Computed values

ordered Zn0.75Hg0.25Se0.5S0.25Te0.25 (Pm) / r2SCAN / calculated bandgap energy 0.68 eV
ZrWCoSi2 (I-4m2), +1.5% biaxial strain in the (110) plane / PBEsol+DMFT / calculated bandgap energy 0.00 eV
Hf4RhZn (P4/mmm), under biaxial strain of +3% in the (001) plane, other dimensions fixed / PBEsol / calculated bandgap energy 0.00 eV
rutile SnO2 (P42/mnm) / TASK / calculated bandgap energy 2.60 eV; vs experimental value: band gap = 3.6 eV (n-type)
PbGe2 (I41/amd), at the lattice parameters of SnGe2 / PBEsol / calculated bandgap energy 0.00 eV
C15 NbCo2, uniaxially strained by +3% along [111], zero transverse strain / LDA / calculated bandgap energy 0.00 eV; vs experimental value: unstrained NbCo2 (MgCu2 type, Fd-3m): band gap = 0 eV (a metal, no gap)
SrTaNO2 (P4mm) / M06-HF / calculated bandgap energy 8.61 eV; vs experimental value: SrTaNO2 (alloy, I4/mcm): band gap = 2.16 eV (diffuse reflectance)
Fr2Au2SeS (Amm2) / HSE06 / calculated bandgap energy 2.54 eV
Ta5V (Cmmm), (010) in-plane biaxial strain of +1.5% / HSE06 / calculated bandgap energy 0.00 eV
Ca2BiSbO6 (R3) / HSE06 / calculated bandgap energy 3.64 eV
ScInN2 (R3m), -1.5% biaxial strain in the (0001) plane, other dimensions held / DD-RSH-CAM / calculated bandgap energy 2.45 eV
CdIn4Sb4Se (R3m) / vdW-DF3-opt2 / calculated bandgap energy 0.00 eV
K2SrZn2S4 (C2/m) / HSE06 / calculated bandgap energy 3.19 eV
rock-salt ScSe (Fm-3m) / LAK / calculated bandgap energy 0.00 eV
Ca2Pb3O8 (C2/m), under an applied pressure of 10 GPa / HSE06 / calculated bandgap energy 2.78 eV
half-Heusler TiIrSb (F-43m), uniaxially strained by +1.2% along [110] / HSE06 / calculated bandgap energy 1.68 eV; vs experimental value: unstrained TiIrSb (F-43m): optical gap = 2.4 eV (diffuse reflectance)
thortveitite-type Sc2Si2O7 / HSE03 / calculated bandgap energy 6.10 eV
CaLa (P-6m2) / LDA / calculated bandgap energy 0.00 eV
Be2PbSiP4 (I-4), on the lattice of Be2GeSiP4 / HSE06 / calculated bandgap energy 0.46 eV
CrCo2Al (I4/mmm) / HSE06 / calculated bandgap energy 0.00 eV; vs experimental value: CrCo2Al (L2_1, Fm-3m): band gap = 0 eV (metallic, no gap)
ordered Al0.8Ga0.2P0.8As0.2 (Imm2) / GW (G0W0@r2SCAN) / calculated bandgap energy 2.37 eV
Sr2Ta2O7 (Cmcm) / RS-DDH / calculated bandgap energy 5.17 eV; vs experimental value: band gap = 4.6 eV
NiAs-type ScTe, under biaxial strain of +2% in the (11-20) plane, other dimensions fixed / TPSS / calculated bandgap energy 0.00 eV
Au2AgPdIn2 (C2) / HSE06 / calculated bandgap energy 0.00 eV
LiZrPdAl (F-43m) / HSE06 / calculated bandgap energy 1.09 eV
Ag2Cu2Al5In3 (Fmm2) / LDA / calculated bandgap energy 0.00 eV
Li2ZnSi (F-43m) / WC / calculated bandgap energy 0.16 eV
ordered Si0.25Ge0.75O2 (P-4), (001) in-plane biaxial strain of +1.2% / EV93 / calculated bandgap energy 4.62 eV
BaLa3Pd (Pm-3m), at the lattice parameters of BaSr3Pd / WC / calculated bandgap energy 0.00 eV
Cs2CaI4 (I4/mmm) / DD-RSH-CAM / calculated bandgap energy 6.25 eV
TiNb2Al2 (P4/mbm), at the lattice parameters of TiMo2Al2 / r2SCAN / calculated bandgap energy 0.00 eV
MgTaPt2 (P4/mmm) / HSE03+SOC / calculated bandgap energy 0.00 eV